MgSnO3 (Pm-3m) was studied in r²SCAN, where its V/N equals 12.7 A^3/atom.
Within MS1, F3V (No. 221) is found to have a DOS near E_F (about ±0.2 eV) of 0.768 states/eV per atom, a mean magnitude of the group velocity on the Fermi surface of 1.851 10⁵ m/s, a spin polarisation in the vicinity of the Fermi level of 100 % and a maximum local spin moment of 1.913 μB.
Within HSE06, Al4As4Cd3O4Zn (No. 1) is found to have a computed VBM–CBM gap of 1.18 eV.
AgIr7 (No. 123) (-1.5% biaxial strain in the (110) plane) was studied in HSE12s+SOC, where its V/N equals 14.1 A^3/atom.
AlAg2 (I4/mmm) was studied in HSE06, where its lowest Γ-point phonon frequency excluding acoustic modes (imaginary reported as negative) equals 119.3 cm^-1.
In the lab, CdS (F-43m) shows a highest zone-centre phonon of 246 cm⁻¹ (film, 4.1 nm, 100 K, in situ resonant Raman). wurtzite CdS (No. 186) (+2% uniaxial strain along [0001]) was studied in r²SCAN+D3(BJ)-ATM (remark: without LO-TO splitting), where its highest Γ-point phonon frequency equals 297 cm^-1.
Within r²SCAN+D3(BJ), GeHfO8Ti2 (No. 35) is found to have a lowest Γ-point phonon frequency excluding acoustic modes (imaginary reported as negative) of -95.18 cm^-1, a one-third of the trace of the high-frequency dielectric tensor of 5.573 and a mean long-wavelength refractive index of 2.361.
Within BEEF-vdW, SSc2Te (No. 194) is found to have a lowest Γ-point phonon frequency excluding acoustic modes (imaginary reported as negative) of 79.49 cm^-1.